## VMo2C2 in C2/m, no. 12
r²SCAN results
total magnetic moment per atom: 0.00 Bohr magnetons per atom

## Na2HfSe3 in C2/m, no. 12
HSE06+D3 results
calculated min. direct gap: 2.47 eV
theoretical density: 5.75 g/cm³
formation energy ΔEcp relative to the most competing phases: -139 meV per atom

## MnFe2F6 in P42/mnm, no. 136
a study of an altermagnet's splitting in HSE06 (with r²SCAN+U's k-mesh correction) results
remark: from a coarse k-mesh
average altermagnetic splitting ⟨ΔE⟩ from HSE06: 0.016 eV

## Na2ZnSe2 in Ibam, no. 72
r²SCAN+rVV10 results
formation energy per atom: -1.10 eV atom⁻¹

## chalcopyrite ZnSiSb2
HSE results
calculated electronic band gap: 1.17 eV

## NaBi3O4I2 in Cmcm, no. 63
GGA-PBE results
theoretical density: 7.21 g/cm³
formation energy ΔEcp relative to the most competing phases: -33 meV per atom
energy of cohesion: 3.56 eV atom⁻¹

## CrN in R-3m
GGA-PBE results
incompressibility: 347 GPa
measured: CrN (Pnma): bulk modulus = 243 GPa (zero-pressure modulus from compression)

## NbMnCo2As2 in I-42d
GGA-PBE results
largest site-resolved magnetic moment: 3.47 μ_B
Js: 0.52 T
magnitude of the spin polarisation of the Fermi-level density of states: 100 %
magnetic energy difference ΔE = E_other − EFM (lowest-energy other order): 68 meV per magnetic atom

## La3CI6 in P-1
r²SCAN+rVV10 results
cell volume per atom: 39.4 Å^3/atom

## UAuGe in P63/mmc, no. 194
r²SCAN results
formation energy per atom: -0.49 eV atom⁻¹

## Zr8Fe9Al2 in P-6m2, no. 187
the learned potential PET-OMATPES, at its own relaxed structure and not DFT's results
volume after relaxation with a machine-learning potential only: 16.17 Å^3/atom
E_form (relaxed and evaluated with an ML potential): -0.193 eV atom⁻¹
ML-potential energy above competing phases at the potential's own optimised structure: 86 meV per atom

## MnRhIr2Si2 in Pmn21, no. 31
r²SCAN results
shear modulus G: 70 GPa
Young's modulus (Y): 188 GPa